Computed values

Calculations on CoAsS (Pmn2₁) with PBE yield a computed E_gap of 0.0 eV. Experiment gives CoAsS (cobaltite, Pca21) a band gap of 0.75 eV (298 K).
Calculations on TlAu₃Se₂ (P2₁/m) with HSE06 yield a computed E_gap of 1.2 eV.
With HSE06, we obtain for TlLuS2 (P-3m1) a computed E_gap of 1.1 eV.
With HSE06, we obtain for La₂ThO₃I₃ (C2/m) a computed E_gap of 0.0 eV.
With PBE, we obtain for titanite-type CaGe₂O₅ (C2/c) a computed E_gap of 2.4 eV.
Calculations on Ti₃NiB₂ (Amm2) with PBE yield a computed E_gap of 0.0 eV.
Calculations on Mn5WTe8 (C2) with r2SCAN+rVV10 yield a computed E_gap of 0.0 eV.
With r²SCAN, we obtain for LaCo₂Al₃ (P6/mmm) a computed E_gap of 0.0 eV.
Calculations on LuAuSe₂ (Pnma) with r2SCAN+rVV10 yield a computed E_gap of 1.9 eV.
With HSE06, we obtain for Rb2AgIrBr6 (Fm-3m) a computed E_gap of 1.6 eV.
Calculations on MnAs (P6₃/mmc) with r2SCAN+U yield a computed E_gap of 0.0 eV. Experimentally, MnAs (P63/mmc) has a band gap of 0 eV (metallic, no gap).
With r²SCAN, we obtain for GdScAu₂ (Fm3̄m) a computed E_gap of 0.0 eV.
With HSE06, we obtain for chalcopyrite ZnSiAs₂ a computed E_gap of 1.8 eV. Measurements on it find a band gap of 1.7 eV.
Calculations on CaCo2O4 (I-4) with PBE yield a computed E_gap of 0.0 eV.
With HSE06, we obtain for CaY₂S₄ (I4̄2d) a computed E_gap of 3.1 eV.
Calculations on KAuF6 (R-3m) with HSE06 yield a computed E_gap of 4.3 eV.